Relaxed structures from a DFT study of Pt on Ga's site in GaP (F-43m)

They can include metastable forms and reference structures, such as a clean host or a free molecule. Learned potentials proposed many of the starting structures, and made any amorphous part.

A periodic cell (Ga26P27Pt, net moment 1 μB), relaxed in HSE06:
54
Lattice="-8.178 0 8.178 0 8.178 8.178 -8.178 8.178 0" pbc="T T T"
Ga -2.727 0.014 2.726
Ga -5.454 2.733 2.725
Ga -8.178 5.458 2.726
P -4.089 4.093 4.089
P -6.816 6.822 4.084
P -9.539 9.544 4.089
Ga -5.451 5.463 5.449
Ga -5.451 0.013 5.451
Ga -8.176 2.718 5.467
Ga -2.725 2.733 5.452
Ga -10.9 5.446 5.456
Ga -8.178 8.181 5.451
P -6.813 4.094 6.812
P -9.54 6.815 6.816
P -4.085 6.822 6.815
P -12.266 9.544 6.816
P -6.812 9.544 6.814
P -9.539 12.27 6.817
Ga -10.889 2.718 8.183
Ga -5.464 2.722 8.172
Ga -13.629 5.458 8.181
Ga -8.178 5.453 8.178
Ga -2.725 5.459 8.172
Ga -10.904 8.181 8.178
Ga -5.452 8.181 8.178
Ga -8.178 10.906 8.178
Pt -8.174 16.324 8.181
P -9.543 4.094 9.544
P -12.27 6.822 9.541
P -6.815 6.816 9.541
P -15.017 9.52 9.516
P -9.542 9.544 9.544
P -4.089 9.545 9.541
P -12.27 12.261 9.539
P -6.816 12.272 9.54
P -9.54 14.998 9.54
Ga -8.181 2.721 10.891
Ga -5.456 5.447 10.9
Ga -10.906 5.463 10.906
Ga -13.639 8.193 10.894
Ga -8.178 8.181 10.905
Ga -10.906 10.905 10.91
P -9.54 6.822 12.272
P -12.265 9.538 12.268
P -6.816 9.545 12.268
P -14.995 12.261 12.264
P -9.536 12.26 12.274
P -12.266 14.984 12.268
Ga -8.181 5.459 13.631
Ga -10.892 8.193 13.642
Ga -13.625 10.904 13.626
P -9.511 9.515 15.024
P -12.26 12.259 14.998
P -14.992 14.998 14.994

A periodic cell (Ga26P27Pt, charge +2, net moment 1 μB), relaxed in DD-RSH-CAM:
54
Lattice="-8.178 0 8.178 0 8.178 8.178 -8.178 8.178 0" pbc="T T T"
Ga -2.725 2.714 0.026
Ga -5.434 5.465 0.037
Ga -2.742 0.078 2.743
Ga -5.454 2.75 2.719
Ga -0.031 2.716 2.726
Ga -2.719 5.432 2.721
Ga -8.134 5.462 2.742
Ga -5.404 8.137 2.768
P -4.082 4.082 4.087
P -6.805 6.814 4.113
P -9.526 9.538 4.115
Ga -5.428 0.077 5.426
Ga -8.147 2.718 5.44
Ga -0.037 5.47 5.436
Ga -2.76 8.146 5.408
Ga -2.716 2.749 5.455
Ga -5.448 5.43 5.451
Ga -10.885 5.454 5.464
Ga -8.168 8.172 5.473
Ga -5.457 10.898 5.462
P -6.823 4.074 6.819
P -9.53 6.807 6.819
P -4.107 6.817 6.806
P -12.234 9.537 6.822
P -6.814 9.545 6.818
P -9.525 12.275 6.822
Ga -5.448 2.714 8.135
Ga -2.731 5.471 8.13
Pt -8.174 0.009 8.177
Ga -8.172 5.451 8.175
Ga -10.877 8.172 8.18
Ga -5.468 8.174 8.171
Ga -8.171 10.905 8.177
P -9.527 4.073 9.526
P -12.238 6.814 9.542
P -6.815 6.809 9.531
P -14.985 9.428 9.545
P -9.532 9.546 9.532
P -4.112 9.541 9.53
P -12.263 12.259 9.542
P -6.818 12.276 9.53
P -9.504 15.041 9.526
Ga -5.462 5.455 10.885
Ga -8.179 8.174 10.877
Ga -10.887 10.898 10.891
P -9.541 6.818 12.241
P -6.821 9.539 12.237
P -12.263 9.566 12.264
P -14.982 12.26 12.265
P -9.544 12.263 12.263
P -12.261 14.972 12.263
P -9.536 9.447 14.981
P -12.26 12.261 14.986
P -15.006 15.044 15.018

A periodic cell (Ga26P27Pt, charge +1), relaxed in DD-RSH-CAM:
54
Lattice="-8.178 0 8.178 0 8.178 8.178 -8.178 8.178 0" pbc="T T T"
Ga -2.727 0.08 2.727
Ga -5.461 2.745 2.714
Ga -2.699 5.379 2.702
Ga -8.153 5.511 2.718
Ga -8.154 10.862 2.74
Ga -5.352 8.115 2.828
P -4.087 4.07 4.09
P -6.793 6.795 4.136
P -9.524 9.539 4.122
Ga -5.453 0.08 5.448
Ga -2.816 8.127 5.36
Ga -5.474 5.379 5.48
Ga -10.9 5.463 5.457
Ga -8.166 8.166 5.477
Ga -10.893 10.923 5.464
Ga -5.464 10.918 5.466
P -6.842 4.006 6.838
P -9.528 6.798 6.828
P -4.13 6.801 6.795
P -12.236 9.538 6.832
P -6.82 9.553 6.823
P -9.533 12.293 6.82
Ga -2.709 5.514 8.146
Ga -2.737 10.864 8.147
Pt -8.175 0.198 8.18
Ga -8.177 5.416 8.178
Ga -13.644 5.512 8.207
Ga -10.88 8.166 8.19
Ga -5.474 8.168 8.169
Ga -13.624 10.858 8.198
Ga -8.176 10.925 8.18
P -9.515 4.007 9.516
P -6.827 6.8 9.529
P -4.116 9.542 9.523
P -9.534 9.554 9.535
P -12.253 12.289 9.54
P -6.82 12.296 9.539
P -9.463 15.11 9.475
P -12.222 6.796 9.563
P -14.903 9.361 9.642
Ga -5.457 5.464 10.898
Ga -8.187 8.168 10.88
Ga -10.891 10.918 10.891
P -9.561 6.8 12.224
P -6.832 9.544 12.236
P -9.545 12.296 12.247
P -12.265 9.59 12.268
P -14.99 12.292 12.284
P -12.267 15.001 12.267
Ga -8.207 5.513 13.641
Ga -8.212 10.867 13.612
P -9.627 9.388 14.896
P -12.284 12.294 14.992
P -15.063 15.11 15.067

A periodic cell (Ga26P27Pt, net moment 1 μB), relaxed in DD-RSH-CAM:
54
Lattice="-8.178 0 8.178 0 8.178 8.178 -8.178 8.178 0" pbc="T T T"
Ga -5.476 5.479 0.016
Ga -2.676 0.032 2.683
Ga -2.714 5.422 2.712
Ga -8.159 5.473 2.716
Ga -5.411 8.167 2.773
P -4.088 4.075 4.09
P -6.8 6.802 4.108
P -9.52 9.542 4.091
Ga -5.502 0.032 5.496
Ga -5.459 5.422 5.471
Ga -10.908 5.463 5.45
Ga -0.017 5.478 5.468
Ga -8.169 8.169 5.458
Ga -10.908 10.893 5.452
P -6.826 4.05 6.825
P -9.536 6.808 6.821
P -4.093 6.808 6.806
P -12.272 9.539 6.836
P -6.812 9.544 6.816
P -9.544 12.258 6.81
Pt -8.187 0.145 8.171
Ga -8.177 5.434 8.178
Ga -2.696 5.484 8.163
Ga -10.903 8.168 8.186
Ga -5.452 8.17 8.172
Ga -13.646 10.883 8.213
Ga -8.176 10.907 8.181
P -9.53 4.049 9.53
P -6.818 6.809 9.536
P -9.543 9.544 9.541
P -4.079 9.54 9.519
P -12.256 12.287 9.538
P -9.42 15.029 9.453
P -12.258 6.804 9.554
P -14.948 9.446 9.605
P -6.807 12.258 9.55
Ga -5.447 5.464 10.906
Ga -8.185 8.17 10.899
Ga -16.321 10.891 10.899
Ga -10.904 10.915 10.903
Ga -5.445 10.889 10.905
P -9.552 6.805 12.253
P -6.836 9.543 12.268
P -12.267 9.562 12.266
P -14.99 12.289 12.279
P -9.545 12.293 12.253
P -12.266 15.027 12.268
Ga -10.941 8.174 13.586
Ga -13.628 10.915 13.632
Ga -8.22 10.898 13.628
P -9.596 9.477 14.92
P -12.28 12.293 14.994
P -15.099 15.03 15.097
Ga -10.895 10.892 16.312

A periodic cell (Ga26P27Pt, charge -1, net moment 2 μB), relaxed in DD-RSH-CAM with forces of up to 0.11 eV/Å left:
54
Lattice="-8.178 0 8.178 0 8.178 8.178 -8.178 8.178 0" pbc="T T T"
Ga -5.413 8.165 2.766
P -4.088 4.08 4.089
P -6.809 6.798 4.101
P -9.535 9.54 4.091
Ga -2.762 8.17 5.415
Ga -5.47 5.421 5.472
Ga -8.174 8.171 5.453
Ga -10.895 10.908 5.461
P -6.824 4.034 6.825
P -9.537 6.801 6.819
P -4.097 6.799 6.812
P -12.265 9.541 6.821
P -6.814 9.549 6.817
P -9.54 12.291 6.817
Pt -8.183 0.183 8.174
Ga -8.178 5.418 8.178
Ga -10.904 8.171 8.182
Ga -5.451 8.172 8.176
Ga -13.643 10.86 8.226
Ga -8.176 10.926 8.18
Ga -10.867 13.682 8.202
P -9.53 4.034 9.532
P -12.256 6.797 9.547
P -6.818 6.801 9.538
P -9.54 9.549 9.541
P -4.087 9.541 9.536
P -12.258 12.28 9.527
P -6.813 12.292 9.542
P -9.465 15.074 9.481
P -14.934 9.453 9.606
Ga -10.883 5.42 10.886
Ga -8.18 8.173 10.904
Ga -16.309 10.862 10.894
Ga -10.907 10.92 10.908
Ga -5.46 10.906 10.895
Ga -13.623 13.623 10.909
Ga -8.202 13.676 10.875
Ga -10.877 16.352 10.878
P -9.543 6.799 12.258
P -6.819 9.541 12.268
P -12.267 9.554 12.268
P -15.004 12.282 12.275
P -9.53 12.283 12.258
P -12.266 15.008 12.268
Ga -13.626 10.921 13.627
Ga -8.229 10.868 13.635
Ga -10.91 13.621 13.625
Ga -16.331 13.679 13.664
Ga -13.656 16.353 13.657
P -9.605 9.475 14.922
P -12.277 12.282 15.006
P -15.058 15.075 15.064
Ga -10.895 10.866 16.304
Ga -13.662 13.678 16.333

A periodic cell (Ga26P27Pt, charge -2, net moment 1 μB), relaxed in DD-RSH-CAM:
54
Lattice="-8.178 0 8.178 0 8.178 8.178 -8.178 8.178 0" pbc="T T T"
P -4.086 4.088 4.087
P -6.808 6.806 4.065
P -9.53 9.537 4.062
Ga -8.169 8.171 5.429
Ga -10.907 10.879 5.446
Ga -5.456 5.459 5.46
P -6.809 4.067 6.813
P -9.539 6.815 6.812
P -4.059 6.807 6.811
P -12.294 9.537 6.819
P -6.803 9.535 6.808
P -9.547 12.256 6.802
Pt -8.172 0.076 8.175
Ga -8.173 5.437 8.174
Ga -10.923 8.173 8.179
Ga -5.425 8.172 8.172
Ga -13.652 10.889 8.239
Ga -8.173 10.908 8.174
Ga -10.86 13.646 8.21
P -9.535 4.069 9.537
P -12.289 6.808 9.539
P -6.809 6.815 9.54
P -14.996 9.525 9.544
P -9.542 9.537 9.543
P -4.054 9.538 9.53
P -12.256 12.278 9.536
P -6.8 12.258 9.546
P -9.44 14.997 9.454
Ga -10.833 16.31 10.838
Ga -10.894 5.457 10.888
Ga -13.653 8.228 10.878
Ga -8.178 8.172 10.921
Ga -16.293 10.894 10.882
Ga -10.917 10.907 10.92
Ga -5.442 10.88 10.902
Ga -13.612 13.629 10.913
Ga -8.207 13.642 10.868
P -9.54 6.805 12.284
P -12.262 9.518 12.266
P -6.816 9.538 12.29
P -14.987 12.278 12.268
P -9.534 12.275 12.261
P -12.26 15.024 12.265
Ga -13.606 10.908 13.611
Ga -8.233 10.89 13.65
Ga -10.912 13.624 13.617
Ga -10.871 8.228 13.651
Ga -16.321 13.641 13.658
Ga -13.692 16.308 13.689
P -9.526 9.521 14.989
P -12.266 12.275 14.997
P -15.084 14.994 15.074
Ga -10.869 10.887 16.289
Ga -13.665 13.646 16.316

A periodic cell (Ga26P27Pt, charge -3), relaxed in DD-RSH-CAM:
54
Lattice="-8.178 0 8.178 0 8.178 8.178 -8.178 8.178 0" pbc="T T T"
P -4.088 4.096 4.088
P -6.817 6.814 4.062
P -9.547 9.548 4.068
Ga -8.177 8.18 5.427
Ga -5.463 5.469 5.462
Ga -10.895 10.907 5.463
P -6.809 4.06 6.81
P -9.537 6.812 6.816
P -4.06 6.813 6.818
P -12.289 9.546 6.811
P -6.813 9.544 6.815
P -9.541 12.3 6.816
Pt -8.18 0.027 8.176
Ga -8.179 5.418 8.179
Ga -10.927 8.178 8.178
Ga -5.426 8.18 8.178
Ga -8.178 10.933 8.178
Ga -13.668 10.864 8.252
Ga -10.858 13.676 8.252
P -9.546 4.057 9.548
P -12.295 6.815 9.538
P -6.817 6.813 9.538
P -15.036 9.492 9.5
P -9.541 9.544 9.543
P -4.064 9.546 9.547
P -12.266 12.266 9.528
P -6.814 12.301 9.541
P -9.497 15.049 9.504
Ga -10.893 5.471 10.891
Ga -8.179 8.178 10.929
Ga -13.675 8.25 10.86
Ga -16.282 10.862 10.868
Ga -10.923 10.914 10.929
Ga -5.462 10.906 10.892
Ga -13.626 13.605 10.909
Ga -8.249 13.677 10.859
Ga -10.875 16.292 10.878
P -9.539 6.813 12.296
P -12.265 9.512 12.268
P -6.809 9.546 12.288
P -15.006 12.267 12.268
P -9.52 12.265 12.269
P -12.267 14.979 12.268
Ga -13.607 10.913 13.609
Ga -10.908 13.6 13.625
Ga -10.859 8.251 13.675
Ga -8.251 10.86 13.669
Ga -16.284 13.676 13.675
Ga -13.658 16.292 13.657
P -9.494 9.49 15.037
P -12.266 12.265 15.011
P -15.034 15.049 15.033
Ga -10.864 10.861 16.28
Ga -13.675 13.677 16.283

A periodic cell (Ga26P27Pt, charge +3), relaxed in DD-RSH-CAM:
54
Lattice="-8.178 0 8.178 0 8.178 8.178 -8.178 8.178 0" pbc="T T T"
Ga -5.433 5.445 0.048
Ga -2.714 2.732 0.061
Ga -0.087 2.747 2.746
Ga -5.441 2.755 2.715
Ga -2.748 5.465 2.728
Ga -5.453 8.154 2.74
Ga -2.761 0.081 2.772
Ga -8.116 5.435 2.766
P -4.086 4.091 4.088
P -6.818 6.827 4.117
P -9.541 9.538 4.133
Ga -5.42 0.082 5.406
Ga -8.091 2.743 5.434
Ga -0.068 5.439 5.412
Ga -5.428 5.463 5.446
Ga -2.724 8.158 5.438
Ga -2.737 2.753 5.463
Ga -10.882 5.455 5.475
Ga -8.175 8.181 5.487
Ga -5.461 10.889 5.468
P -6.816 4.12 6.819
P -9.542 6.818 6.824
P -4.086 6.835 6.817
P -12.249 9.534 6.824
P -6.813 9.542 6.825
P -9.528 12.26 6.828
Ga -5.458 2.738 8.11
Ga -2.748 5.444 8.126
Ga -8.178 5.481 8.179
Ga -10.889 8.179 8.182
Ga -5.462 8.184 8.174
Ga -8.177 10.892 8.179
Pt -8.173 16.26 8.189
P -9.541 4.117 9.537
P -12.27 6.834 9.538
P -6.809 6.821 9.53
P -15.083 9.49 9.484
P -9.542 9.541 9.532
P -4.102 9.539 9.533
P -6.826 12.262 9.53
P -12.276 12.249 9.555
P -9.535 15.016 9.572
Ga -5.475 5.459 10.883
Ga -8.18 8.18 10.868
Ga -10.892 10.889 10.891
P -9.54 6.831 12.24
P -6.815 9.537 12.223
P -12.268 9.559 12.267
P -14.977 12.245 12.26
P -9.555 12.242 12.281
P -12.266 14.953 12.269
P -12.256 12.249 14.985
P -15.005 15.023 14.965
P -9.437 9.475 15.055

A periodic cell (Ga26P27Pt, charge +1, net moment 2 μB), relaxed in DD-RSH-CAM:
54
Lattice="-8.178 0 8.178 0 8.178 8.178 -8.178 8.178 0" pbc="T T T"
Ga -5.443 5.44 0.036
Ga -2.7 0.04 2.702
Ga -5.444 2.722 2.733
Ga -8.144 5.439 2.739
Ga -2.735 5.462 2.731
P -4.089 4.087 4.089
P -6.81 6.823 4.089
P -9.527 9.541 4.091
Ga -2.735 2.721 5.444
Ga -0.038 5.439 5.438
Ga -5.445 5.462 5.446
Ga -5.478 0.04 5.475
Ga -8.163 2.741 5.458
Ga -10.897 5.463 5.46
Ga -8.172 8.177 5.457
Ga -5.449 10.898 5.452
P -6.815 4.105 6.813
P -9.538 6.821 6.817
P -4.087 6.826 6.809
P -12.268 9.539 6.828
P -6.811 9.541 6.813
P -9.542 12.242 6.812
Ga -2.734 5.442 8.138
Ga -10.894 2.739 8.195
Ga -5.458 2.744 8.159
Ga -8.178 5.464 8.178
Ga -10.9 8.177 8.183
Ga -5.456 8.177 8.174
Ga -8.177 10.89 8.178
Pt -8.171 16.337 8.184
P -9.542 4.105 9.542
P -12.27 6.826 9.545
P -6.817 6.821 9.54
P -15.019 9.523 9.522
P -9.544 9.541 9.544
P -4.088 9.54 9.529
P -6.813 12.245 9.544
P -9.489 14.963 9.493
P -12.267 12.267 9.551
Ga -8.196 2.747 10.902
Ga -5.457 5.465 10.897
Ga -13.634 8.19 10.903
Ga -8.183 8.178 10.899
Ga -10.903 10.898 10.908
P -9.547 6.824 12.266
P -12.265 9.541 12.269
P -6.827 9.542 12.266
P -14.981 12.269 12.266
P -9.549 12.268 12.271
P -12.265 15.002 12.268
Ga -10.895 8.191 13.635
P -9.507 9.515 15.021
P -12.262 12.266 14.986
P -15.046 14.962 15.04

A periodic cell (Ga26P27Pt, charge -1), relaxed in DD-RSH-CAM:
54
Lattice="-8.178 0 8.178 0 8.178 8.178 -8.178 8.178 0" pbc="T T T"
Ga -10.806 8.169 2.643
P -4.089 4.083 4.089
P -6.803 6.809 4.078
P -9.519 9.543 4.07
Ga -8.169 8.171 5.439
Ga -10.929 10.862 5.441
Ga -5.449 5.458 5.463
Ga -8.196 13.612 5.459
P -6.816 4.086 6.818
P -9.545 6.825 6.818
P -4.056 6.814 6.808
P -12.307 9.536 6.84
P -6.802 9.535 6.807
P -9.558 12.219 6.798
Pt -8.172 0.056 8.183
Ga -8.177 5.456 8.179
Ga -10.928 8.172 8.189
Ga -5.428 8.172 8.167
Ga -13.661 10.915 8.234
Ga -8.178 10.888 8.177
Ga -10.862 13.63 8.172
Ga -5.494 13.63 8.179
P -9.388 14.95 9.434
P -9.54 4.087 9.538
P -12.301 6.814 9.546
P -6.809 6.827 9.54
P -9.552 9.536 9.549
P -4.049 9.537 9.517
P -12.256 12.295 9.544
P -15.005 9.537 9.569
P -6.799 12.222 9.556
Ga -10.91 5.459 10.891
Ga -13.652 8.228 10.896
Ga -8.187 8.171 10.917
Ga -16.311 10.93 10.898
Ga -10.919 10.91 10.916
Ga -5.43 10.863 10.913
Ga -8.163 13.612 10.896
Ga -13.614 13.653 10.914
P -9.554 6.809 12.277
P -12.265 9.535 12.269
P -6.835 9.542 12.287
P -14.976 12.293 12.275
P -9.553 12.291 12.262
P -12.264 15.055 12.268
Ga -10.878 8.23 13.64
Ga -13.611 10.911 13.621
Ga -8.225 10.923 13.64
Ga -10.918 13.649 13.622
Ga -5.549 8.168 13.712
P -9.524 9.531 14.975
P -12.274 12.294 14.994
P -15.147 14.948 15.098
Ga -10.871 10.911 16.299

A periodic cell (Ga26P27Pt, net moment 1 μB), relaxed in DD-RSH-CAM:
54
Lattice="-8.178 0 8.178 0 8.178 8.178 -8.178 8.178 0" pbc="T T T"
Ga -2.726 0.014 2.725
Ga -5.454 2.733 2.725
Ga -8.178 5.458 2.725
P -4.089 4.094 4.089
P -6.815 6.822 4.083
P -9.539 9.545 4.09
Ga -5.451 5.464 5.449
Ga -5.452 0.014 5.452
Ga -8.177 2.716 5.47
Ga -2.725 2.733 5.452
Ga -10.899 5.446 5.456
Ga -8.177 8.181 5.451
P -6.813 4.094 6.811
P -9.54 6.816 6.816
P -4.085 6.823 6.814
P -12.265 9.545 6.816
P -6.813 9.544 6.814
P -9.539 12.271 6.817
Ga -10.887 2.716 8.182
Ga -5.466 2.72 8.172
Ga -13.63 5.458 8.181
Ga -8.178 5.452 8.178
Ga -2.725 5.459 8.172
Ga -10.904 8.181 8.178
Ga -5.451 8.181 8.178
Ga -8.177 10.906 8.178
Pt -8.174 16.321 8.181
P -9.543 4.095 9.544
P -12.271 6.823 9.542
P -6.815 6.816 9.541
P -15.021 9.518 9.511
P -9.542 9.544 9.544
P -4.09 9.546 9.541
P -12.27 12.26 9.538
P -6.817 12.273 9.54
P -9.539 15 9.539
Ga -8.181 2.719 10.889
Ga -5.456 5.447 10.9
Ga -10.906 5.463 10.906
Ga -13.641 8.195 10.893
Ga -8.178 8.181 10.905
Ga -10.907 10.904 10.91
P -9.541 6.823 12.272
P -12.265 9.536 12.269
P -6.816 9.546 12.267
P -14.996 12.261 12.264
P -9.535 12.259 12.274
P -12.266 14.986 12.268
Ga -8.181 5.459 13.631
Ga -10.89 8.195 13.644
Ga -13.624 10.904 13.626
P -9.506 9.511 15.029
P -12.26 12.259 14.999
P -14.993 14.999 14.995

A periodic cell (Ga26P27Pt, charge -2, atomic moments summing to 0.6 μB), relaxed in r2SCAN:
54
Lattice="-8.178 0 8.178 0 8.178 8.178 -8.178 8.178 0" pbc="T T T"
Ga -2.728 5.453 2.724
P -4.097 4.072 4.091
P -6.816 6.804 4.077
P -9.539 9.539 4.078
Ga -8.181 8.17 5.438
Ga -5.458 5.453 5.462
Ga -10.913 10.886 5.46
P -6.82 4.07 6.82
P -9.546 6.81 6.819
P -4.071 6.808 6.817
P -12.295 9.528 6.824
P -6.811 9.529 6.811
P -9.548 12.257 6.816
Pt -8.166 0.06 8.166
Ga -8.184 5.437 8.182
Ga -10.93 8.165 8.186
Ga -5.437 8.172 8.18
Ga -13.66 10.885 8.235
Ga -8.179 10.9 8.18
Ga -10.871 13.647 8.216
P -9.545 4.068 9.545
P -12.297 6.801 9.546
P -6.816 6.809 9.544
P -15.007 9.516 9.548
P -9.552 9.529 9.546
P -4.07 9.538 9.536
P -12.268 12.27 9.543
P -6.817 12.262 9.544
P -9.46 15.001 9.475
Ga -13.66 8.226 10.888
Ga -8.185 8.17 10.92
Ga -16.304 10.889 10.889
Ga -10.92 10.906 10.921
Ga -5.461 10.886 10.9
Ga -13.618 13.627 10.913
Ga -8.215 13.641 10.879
Ga -10.85 16.326 10.853
P -9.544 6.804 12.288
P -12.269 9.525 12.269
P -6.825 9.534 12.285
P -14.988 12.27 12.265
P -9.545 12.27 12.269
P -12.263 15.01 12.267
Ga -13.615 10.905 13.619
Ga -10.913 13.624 13.622
Ga -10.882 8.23 13.653
Ga -8.236 10.886 13.653
Ga -16.324 13.632 13.654
Ga -13.689 16.312 13.677
P -9.534 9.517 14.998
P -12.264 12.269 14.992
P -15.07 14.98 15.059
Ga -10.881 10.886 16.296
Ga -13.664 13.636 16.315
